Simulation summary

| formula | space group | case | observed | functional | remark | result |
|---|---|---|---|---|---|---|
| KTlMnSnI6 | R3 | - | - | TASK | - | magnetization M 0.50 μ_B/atom |
| CsSnBiBr6 | P-31m | - | - | PBEsol+D3(BJ) | doubtful: the gap is so narrow that the bands may be crossed or inverted | theoretical E_gap 0.03 eV |
| LiNbIrAl | P-42m | biaxially strained by +1.6% in the (100) plane | - | r2SCAN | - | unit-cell edge length c 6.170 Å; calculated density 8.834 g cm⁻³; average nearest-neighbour interatomic distance 2.628 Å; shortest Al–X distance (X in the first shell) 2.613 Å; maximum distance from Al to its first-shell neighbors 3.168 Å; strain component in the direction normal to (100) -1.592 % |
| RbSbV2O6 | I-42m | pressurized to 3 GPa | - | SevenNet-0 (machine-learned potential) | - | average volume per atom 11.7 Å³/atom |
| AuAg2Sn3 | P63/mmc | keeping the AuCu2Sn3 lattice | - | PBEsol | - | DOS near EF (about ±0.4 eV) 0.307 states/eV per atom |
| ordered Mg0.8Hg0.2Te | R-3m | pressurized to 1 GPa | - | LDA | - | theoretical E_gap 0.00 eV |
| CoAl6 | R-3m | antiferromagnetic order between adjacent (0001) planes | - | PBEsol | - | average volume per atom 14.9 Å³/atom |
| PbZrSe3 | Pm-3m | - | - | TPSS | - | strong-absorption onset (α = 10 μm⁻¹) 1.068 eV; optical reflectivity at a wavelength of 589 nm 49.69 %; real part of the complex refractive index at 589 nm 3.402; extinction coefficient at 589 nm 2.769; real part of the complex refractive index at 193 nm 1.250; extinction coefficient at 193 nm 1.470 |
| Ag4CoAl5 | P4/mmm | - | - | rMS-RPBEl | - | magnetization M 0.08 μ_B/atom |
| Co4Ga | I4/m | - | - | PBEsol | - | ΔHf -0.09 eV/atom |
| ZnPb2SnS4 | C2/m | - | - | PBEsol | - | theoretical minimum direct band gap 0.495 eV |
| KYbBr3 | Pm-3m | - | - | ωB97X | 4f levels left out | theoretical E_gap 9.35 eV |
| Ta2NbB4 | Immm | - | - | LDA | doubtful: it includes the strain energy of another functional's geometry | ΔHf -0.89 eV/atom |
| Co2SbPO6 | Cmcm | - | - | PBEsol | not the ground state | average volume per atom 12.0 Å³/atom |
| YbScRh2Te2 | P-4m2 | biaxially strained by +1% in the (001) plane, cell otherwise fixed | - | HSE06 | 4f levels left out | theoretical E_gap 0.00 eV |
| SrCuMnGe2 | F222 | I-4m2 order | - | LDA | - | DOS near EF (about ±0.4 eV) 0.527 states/eV per atom; spin polarisation in the vicinity of the Fermi level -3.28 %; maximum site-projected spin moment 3.164 μ_B |
| HfScIr2 | P42/mmc | ε_[100] = +1.2%, uniaxial | - | HSE06 | - | E(ε) − E(0) -12.15 meV/atom; σ_uniaxial (tensile > 0) -2.049 GPa |
| MgHgGe2P4 | I-4 | ε_[001] = +1.2%, uniaxial | - | HSE06 | - | a-axis lattice constant 5.705 Å; unit-cell edge length c 10.90 Å; calculated density 4.625 g cm⁻³; average nearest-neighbour interatomic distance 2.386 Å; shortest P–X distance (X in the first shell) 2.334 Å; maximum distance from P to its first-shell neighbors 2.561 Å |
| C10H8I2N2Pt | C2/c | pressurized to 0.5 GPa | - | r2SCAN+D3(BJ) | doubtful | hole eff. mass (directional harmonic avg.) 2.692 m_0 |
| MnCoPtNi | Pmmm | - | - | AM05 | - | DOS near EF (about ±0.2 eV) 1.226 states/eV per atom; spin polarisation in the vicinity of the Fermi level 31.09 %; maximum site-projected spin moment 2.828 μ_B |
| CsLi2Br3 | P-4m2 | - | - | SevenNet-0 (machine-learned potential) | - | lowest q = 0 optical phonon frequency ν_opt (minus sign if imaginary) 42.73 cm⁻¹ |
| InSbSSe2 | P3m1 | - | - | HSE06+D3(BJ) | - | theoretical minimum direct band gap 0.895 eV; hole eff. mass (directional harmonic avg.) 0.517 m_0; median optical transition energy 3.692 eV |
| PbZn4Te5 | R-3m | - | - | vdW-DF3-opt1 | doubtful | DOS near EF (about ±0.2 eV) 0.342 states/eV per atom |
| Heusler MnCo2Si | - | biaxially strained by +2.4% in the (001) plane, cell otherwise fixed | unstrained MnCo2Si (Fm-3m): saturation moment per atom = 1.225 μB | PBEsol+SOC | - | magnetization M 1.25 μ_B/atom |